First-principles data

[HISS] Al4Co (space group R-3m, #166) (remark: doubtful: the run may have ended in a false, metastable or unconverged electronic or spin state): volume = 15.0 Å³/atom
[HSE06 hybrid DFT] AgCuIn2Se2Te2 (space group P1, #1): theoretical smallest direct gap = 0.833 eV
[LDA (VWN)] Al2RhZr (space group Cmcm, #63): density of states within about 0.2 eV of the Fermi level = 0.620 states/eV per atom
[DFT (PBEsol)] Zr6ZnSn (space group Pm-3): energy of formation = -0.28 eV/atom
[r2SCAN meta-GGA] Al5LaY4 (space group P4/mmm, #123), on the lattice of Y4ScAl5: theoretical band gap = 0.00 eV
[DFT-LDA] CGe3PbSi3 (space group Pmm2, #25), +3.6% biaxial strain in the (100) plane (remark: without LO-TO splitting): top optical phonon = 688 cm-1
[HSE06 hybrid DFT] Ba2CaO6Ru (space group I4/m, #87) (remark: not the ground state; doubtful): theoretical band gap = 0.54 eV
[PET-MAD-S 1.6 (machine-learned potential)] CdCu2S4Ti (space group I-42m, #121): bulk modulus = 79 GPa
[HSE06 hybrid DFT] SrLa2Se2F4 (space group I4/mmm): volume = 19.1 Å³/atom
[GW (G0W0@r2SCAN)] Al2CO (aluminum monoxycarbide) (space group R-3m, #166): theoretical smallest direct gap = 2.185 eV
[r2SCAN meta-GGA] ScAg2Si2 (space group I4/mmm) (remark: without LO-TO splitting): top optical phonon = 532 cm-1
[AM05] FeNiPt (space group I4mm, #107), +2.4% biaxial strain in the (110) plane, other dimensions held: net moment = 1.29 μB/atom
[DFT (PBEsol)] AlTaO4 (aluminum tantalate) (space group C2/m, #12): theoretical smallest direct gap = 4.468 eV
[optB88-vdW] AsBiLu2 (space group R-3m, #166): lowest optical phonon at the zone centre (negative if imaginary) = 82.80 cm⁻¹
[DFT (PBEsol)] Sr3AgPd2Zn3Ga3 (space group Cm) (remark: doubtful: it relaxed to a cell whose proportions differ from the given one's by over 8%): bulk modulus = 55 GPa
[DFT-LDA] VTiSiGe3 (space group C2) (remark: doubtful: it includes the strain energy of another functional's geometry): energy of formation = -0.41 eV/atom
[HSE06 hybrid DFT] Li2ScRhO4 (space group P2/m): theoretical band gap = 3.15 eV
[optB86b-vdW] Ca2La4NPSn2 (space group I4/mmm, #139) (remark: doubtful: it includes the strain energy of another functional's geometry): energy of formation = -0.97 eV/atom
[r2SCAN meta-GGA] F2LaLu3N2Se2 (space group Cm, #8), +1% biaxial strain in the (010) plane, other dimensions held: lowest optical phonon at the zone centre (negative if imaginary) = 64.49 cm⁻¹, mean electronic relative permittivity = 5.479, long-wavelength refractive index (mean over directions) = 2.341
[DFT (PBEsol)] AuCaCuLa (space group Amm2, #38): lowest optical phonon at the zone centre (negative if imaginary) = 80.07 cm⁻¹
[r2SCAN meta-GGA] F4Rb2V (space group I4/mmm, #139): energy of formation = -3.05 eV/atom
[N12] AgAl (space group P2/m, #10): theoretical band gap = 0.00 eV
[PET-MAD-S 1.6 (machine-learned potential)] BaSr2Pb3SeS5 (space group Cm): volume = 28.7 Å³/atom
[r2SCAN meta-GGA] CrO2V (space group R-3m, #166), on the lattice of VMoO2: density of states within about 0.2 eV of the Fermi level = 0.575 states/eV per atom, mean Fermi velocity = 3.828 10⁵ m/s, spin polarisation near the Fermi level = 36.11 %, largest spin moment on one atom = 2.718 μB
[SevenNet-0 (machine-learned potential)] ScKF4 (space group P4/mmm): volume = 13.9 Å³/atom; vs measured: ScKF4 (C2/m): volume 16.71 Å³/atom (293 K, diffraction)
[DFT (PBEsol)] CdMgO2 (space group R3m, #160): volume = 14.0 Å³/atom
[optB88-vdW] As2BaHf (space group P63/mmc, #194): lowest optical phonon at the zone centre (negative if imaginary) = 42.05 cm⁻¹
[HSE06 hybrid DFT] AsMo6Si (space group Pm-3, #200): energy of formation = -0.20 eV/atom
[DFT (PBEsol)] CSn7 (space group Pm, #6), +5.4% shear strain between [001] and [010]: density of states within about 0.2 eV of the Fermi level = 0.250 states/eV per atom, energy relative to the unstrained cell = 5.698 meV/atom, shear stress = 1.081 GPa
[MACE-MPA-0 (machine-learned potential)] In4Al2N3P3 (space group C222): volume = 18.3 Å³/atom
[PET-OMat-S (machine-learned potential)] GaNi2Y2 (space group Immm, #71): volume = 18.6 Å³/atom
[HISS] Ni2B (dinickel boride) (space group I4/mcm, #140), +2.4% uniaxial strain along [001], other dimensions held: theoretical band gap = 0.00 eV; vs measured: unstrained Ni2B (I4/mcm): band gap 0 eV (metallic, no gap)